Simulation summary

chlorine (Cl) [I4/m, No. 87]; PBEsol+D3(BJ); calculated direct band gap: 1.693 eV
TlMgSbBr6 [P312, No. 149], at a pressure of 1 GPa; DD-RSH-CAM; calculated direct band gap: 4.083 eV
InVO4 [Cmcm]; HSE06; calculated direct band gap: 4.840 eV; shear modulus (VRH average): 46.33 GPa; E_VRH: 118.7 GPa; polycrystalline Poisson's ratio ν (Hill average): 0.281; polycrystalline P-wave velocity: 5.707 km s⁻¹; S-wave velocity of the polycrystalline material: 3.150 km s⁻¹
NaLiGeTeO6 [R3, No. 146]; PBEsol; calculated direct band gap: 3.249 eV
GaAlAs2 [C2/m]; HSE06; calculated direct band gap: 1.112 eV
C4H6Cl10Si4 [P-1, No. 2], at a pressure of 2 GPa; DD-RSH-CAM; calculated direct band gap: 8.323 eV
Ra2SrAl2As4 (radium strontium aluminum arsenide) [C2/m, No. 12], keeping the Ba2SrAl2As4 lattice; sX-LDA; calculated direct band gap: 0.383 eV
In2Ga5P6Sb [R3m, No. 160], biaxial ε_∥ = +0.75%, (0001) plane; HSE06; calculated direct band gap: 0.739 eV; strain energy: 1.202 meV per atom; avg. in-plane stress (+ = tension): 1.183 GPa
C3H5N9 [P-1, No. 2]; GW (G₀W₀@HSE06); calculated direct band gap: 6.932 eV
Cu2HgZrS2Te2 [C2, No. 5]; r²SCAN; calculated direct band gap: 0.474 eV
GeCl3F3Si [C2/m, No. 12], at a pressure of 4 GPa; LDA; calculated direct band gap: 4.584 eV
nitrosyl chloride (NOCl) [Pnma, No. 62], at a pressure of 2 GPa; r2SCANh; calculated direct band gap: 2.749 eV
γ-gallium selenide; HSE06+D3; calculated direct band gap: 1.893 eV [measured: band gap = 2.0 eV]
C4H3N3 [Pc], +4.5% uniaxial strain along [001]; DD-r2SCANH; calculated direct band gap: 7.588 eV
LiCuZnHfS4 [P222], +2% uniaxial strain along [010], other dimensions held; r2SCAN0; calculated direct band gap: 3.607 eV
C4Cl3CoO4Pb [R3, No. 146]; HSE06+D3; calculated direct band gap: 3.550 eV